Simulation summary

compound  space group  system  theory  remark  result  experiment
Cr$_2$ZrS$_4$  C2/m  -  BEEF-vdW  -  magnetization M 0.87 μB/atom  -
Li$_2$SnGeS$_4$  Cm  Sb$_{Ge}$, 1 in 4  r2SCAN meta-GGA  -  energy of substitution 1.83 eV  -
InGa$_7$Te$_4$S$_4$  P3m1  As$_{Te}$ (site 2 of 4), 1 in 12  HSE06+D3(BJ)  -  energy of substitution 1.04 eV  -
KCrO2  P63/mmc  (11-20) surface, 4.6 Å film  GGA-PBEsol  not the ground state  E$_{vac}$ − E$_F$ 2.10 eV  -
Fe$_2$Ni$_7$  P-31m  neutral V$_{Ni}$ (next to 6 Fe and 6 Ni), 27-atom cell  PBEsol+DMFT  -  largest long-lived d-shell local moment in the paramagnetic state 2.347 μB; maximum instantaneous local moment of a d shell 2.656 μB  -
YRuGa  P-6m2  neutral V$_{Y}$, 36-atom cell  rev-vdW-DF2  -  DOS near E$_F$ (about ±0.4 eV) 0.656 states/eV per atom  -
Ta$_2$WN$_3$  P3  neutral V$_{N}$, 36-atom cell  HSE03  -  DOS near E$_F$ (about ±0.4 eV) 0.281 states/eV per atom  -
CuF$_3$  Im-3  neutral V$_{F}$, 32-atom cell  HSE06 hybrid DFT  doubtful: the cells may be in different spin or electronic states, so their differences needn't come from the stated change  DOS near E$_F$ (about ±0.4 eV) 0.233 states/eV per atom  -
GaSe  P-6m2  -  DFT-LDA  -  computed maximum gap around the Fermi energy 0.739 eV; computed gap between the highest occupied and lowest unoccupied levels 0.739 eV  band gap = 1.98 eV (modulated reflectance at room temperature)
rock salt NpSb(001)  -  15.3 Å film  r2SCAN meta-GGA  -  E$_{vac}$ − E$_F$ 3.91 eV  -
β-Mn$_3$Al$_9$Si  -  -  DFT-LDA  doubtful: it includes the strain energy of another functional's geometry  formation energy -0.29 eV/atom  -
Pt$_2$Ag$_3$(001)  I4/mmm  10.3 Å film  WC  -  E$_{vac}$ − E$_F$ 4.51 eV  -